monoclinic PtNb2S6 (C2/m, #12), +2.4% biaxial strain in the (001) plane | GAM | mean density of states in a window of roughly ±0.2 eV centred on EF: 0.131 states/eV per atom
tetragonal Cu2CdO4 (I41/a, #88), -1.5% biaxial strain in the (001) plane | PBEsol | energy difference ΔE with respect to the unstrained lattice: 4.013 meV/atom | ⟨σ∥⟩ (tension positive): -3.451 GPa
monoclinic NiTlTe (C2/m, #12) | HSE06 | minimum optical phonon frequency ω_min at the Γ point (imaginary modes negative): 45.17 cm⁻¹
orthorhombic GeH3Cl (Cmc21, #36) | LDA | mean atomic volume: 13.5 Å^3/atom
Mg2ScPd9 (R-3m), at 16 GPa | AM05 | mean density of states in a window of roughly ±0.4 eV centred on EF: 0.594 states/eV per atom
IrSnTe4 (P2/m) | MS0 (remark: doubtful: it includes the strain energy of another functional's geometry) | formation energy from the elements: -0.24 eV atom⁻¹
Mo3Ir4Co (Cmm2) | MACE-MPA-0 (machine-learned potential) | minimum optical phonon frequency ω_min at the Γ point (imaginary modes negative): 57.08 cm⁻¹
triclinic C24H18NPS (P-1, #2), at 2 GPa | rVV10 | mean atomic volume: 9.2 Å^3/atom [experiment: C24H18NPS (P-1) at ambient pressure: volume = 10.67 Å³/atom (293 K, diffraction)]
trigonal BeCd5Te6 (P3m1, #156) | PBEsol | harmonic mean of the directional hole effective masses: 0.207 mₑ
triclinic V8O15 (P-1, #2), +1.5% uniaxial strain along [010] | PBEsol (remark: doubtful: the smearing may have much effect on the result) | total magnetic moment per atom: 0.43 μB per atom
orthorhombic Sc2MnNi2 (Immm, #71) | MACE-MPA-0 (machine-learned potential) (remark: not the ground state; without LO-TO splitting) | highest Γ-point phonon frequency: 230 cm⁻¹
monoclinic W4CuAgGa2 (Pm, #6), +3% biaxial strain in the (001) plane, other dimensions held | r²SCAN+SOC | mean density of states in a window of roughly ±0.2 eV centred on EF: 0.419 states/eV per atom
AgGaS2 (R-3m), +1.5% shear strain between [11-20] and [1-100] | HSE06 | average distance from each atom to its closest neighbor: 2.381 Å | smallest first-neighbour distance of sulfur: 2.362 Å | longest S bond length in the first coordination shell: 2.464 Å
trigonal MgCd3Zn2S6 (P3m1, #156), -3% biaxial strain in the (11-20) plane, other dimensions held | PBEsol (remark: doubtful: two programs disagree under PBEsol) | energy difference ΔE with respect to the unstrained lattice: 21.07 meV/atom
monoclinic NbPt2S4Te2 (C2/m, #12) | r²SCAN+D3(BJ) | mean density of states in a window of roughly ±0.2 eV centred on EF: 0.537 states/eV per atom
cubic SbRuO3 (Pm-3m, #221) | r2SCAN | mean atomic volume: 12.2 Å^3/atom